DFT results

## alpha-titanium
MEAM (force field) results
V/N: 17 Å³/atom
lab value: volume = 17.66 Å³/atom (diffraction)